With GGA-PBEsol, we obtain for CuZrMoO6 (space group P42nm) a net moment of 0.11 μB per atom.
Calculations on CuInC2O6 (space group R-3) (+2.25% biaxial strain parallel to (0001)) with HSE yield a calculated band gap of 2.10 eV.
Calculations on InGaAsSb (space group R3m) (-1.5% biaxial strain parallel to (0001)) with PET-MAD-S 1.6 (machine-learned potential) yield a volume of 28.2 Å³ per atom.
Calculations on Cd3SSeTe (space group P3m1) with Stillinger-Weber (force field) yield a volume of 28.6 Å³ per atom.
With HSE, we obtain for KCuH3 (space group I4/mcm) (+1.2% uniaxial strain along [110]) (remark: doubtful: the step to a band edge, which was taken from another method's bands, may not hold here) a calculated band gap of 0.00 eV.
Calculations on Fe5Pt3 (space group Im-3m) with EAM (force field) yield a volume of 11.9 Å³ per atom.
Calculations on In3Ga2AlN6 (space group Cm) (at 4 GPa) with GGA-PBE yield a lattice constant a of 12.33 Å, a lattice constant b of 3.339 Å, a lattice constant c of 8.015 Å, a density of 6.202 g/cm³, a mean distance to the nearest neighbour of 1.999 Å and a shortest distance from Al to its first shell of neighbours of 1.895 Å.
Calculations on manganese diselenide (space group Pa-3) with SevenNet-0 (machine-learned potential) yield a volume of 17.7 Å³ per atom.
Calculations on In2GaP3 (space group P3m1) with GGA-PBE yield a volume of 24.6 Å³ per atom.
With GGA-PBE, we obtain for ordered Ge0.75Si0.25 (space group P-6m2) an elastic constant C33 of 155.9 GPa and an elastic constant C44 of 42.80 GPa.
With PET-OMat-S (machine-learned potential), we obtain for CaPd2As2 (space group I4/mmm) (-4.5% biaxial strain in the (001) plane, other dimensions held) a lowest optical phonon at the zone centre (negative if imaginary) of 64.90 cm⁻¹.
Calculations on La7Ir3 (space group P63mc) with r²SCAN yield an energy of formation of -0.64 eV per atom.
Calculations on KInP2S7 (space group C2) (-1.5% biaxial strain parallel to (001)) with LDA yield a hole mass (harmonic mean over directions) of 0.967 m_e.
With GGA-PBEsol, we obtain for MnAu2 (space group I4/mmm) a net moment of 1.32 μB per atom. Experimentally, MnAu2 (I4/mmm) has a saturation moment per atom of 1.13 μB (tetragonal, in a saturating field, field-induced ferromagnetic state, fields up to 300 kOe, pulsed-field magnetization).
Calculations on Ga3PAs2 (space group P63mc) with PET-OMat-S+D3(BJ) (machine-learned potential) yield a volume of 22.0 Å³ per atom.
With GGA-PBE, we obtain for tetragonal PbTiO3 (space group P4mm) (+1% biaxial strain in the (110) plane) an energy relative to the unstrained cell of 1.204 meV/atom and a mean in-plane stress, positive in tension of 1.534 GPa.
With GGA-PBEsol, we obtain for ordered Sn0.5Si0.5O2 (space group Cmmm) ((010) plane strained biaxially by +1.5%, remaining dimensions unchanged) a lowest optical phonon at the zone centre (negative if imaginary) of 158.6 cm⁻¹ and a mean electronic relative permittivity of 4.232.
Calculations on Mo2VReS8 (space group P-6m2) with PBE+D3(BJ) yield a volume of 17.0 Å³ per atom.
With EAM (force field), we obtain for Fe5Co2Ni3 (space group P4/mmm) (shear strain of +2.25% between the [001] and [110] directions) an energy relative to the unstrained cell of 1.748 meV/atom and a shear stress of 2.201 GPa.
With GGA-PBE, we obtain for cubic LaAlO3 (space group Pm-3m) (-1.5% uniaxial strain along [110]) a calculated band gap of 3.41 eV. When unstrained LaAlO3 (perovskite) is measured, the band gap is 5.6 eV (d-state bandgap).
With GGA-PBEsol, we obtain for AgInSn2 (space group P-6m2) (-2% axial strain in the [11-20] direction) a uniaxial stress, positive in tension of -0.331 GPa.
With PET-OMat-S (machine-learned potential), we obtain for RhCuAl (space group P3m1) (at 9 GPa) a volume of 13.0 Å³ per atom.
With PET-OMat-S (machine-learned potential), we obtain for CoNi2Ge6 (space group Immm) a bulk modulus of 120 GPa.
Calculations on NiPt3Al6 (space group P3m1) with GGA-PBEsol yield an energy of formation of -0.90 eV per atom.
With MACE-MPA-0 (machine-learned potential), we obtain for Ti2PtCu (space group P4mm) a lowest optical phonon at the zone centre (negative if imaginary) of 121.9 cm⁻¹.
With GGA-PBEsol, we obtain for ordered Sn0.5Si0.5C (space group P63mc) (P3m1 configuration, 50% heteroatomic pairs) a volume of 13.0 Å³ per atom.
With r²SCAN, we obtain for ordered Hf0.5Zr0.5N (space group P4/mmm) (+2% uniaxial deformation along [100], cell otherwise fixed) a lowest optical phonon at the zone centre (negative if imaginary) of 171.1 cm⁻¹.
With GGA-PBEsol, we obtain for Y2ScAlO6 (space group R-3) a lattice constant a of 5.467 Å, a lattice constant c of 13.04 Å, a density of 5.104 g/cm³ and a mean distance to the nearest neighbour of 1.984 Å.
Calculations on W2Mo2Se3Te5 (space group P3m1) (shear strain of +3.38% between the [1-100] and [0001] directions) with rev-vdW-DF2 yield a hole mass (harmonic mean over directions) of 1.806 m_e, an energy relative to the unstrained cell of 1.607 meV/atom and a shear stress of 0.634 GPa.
Calculations on HfPtSi (space group F-43m) with PET-OMat-S+D3(BJ) (machine-learned potential) yield a volume of 18.4 Å³ per atom. Experiment gives HfPtSi (Pnma) a volume of 15.91 Å³/atom (diffraction).
Calculations on ordered Ga0.5Al0.5N (space group P3m1) (-1% axial strain in the [1-100] direction) with GLLB-SC yield a mean electron mass of 0.26 electron masses.
Calculations on NbMo3 (space group Pm-3m) with TPSS yield a volume of 16.5 Å³ per atom.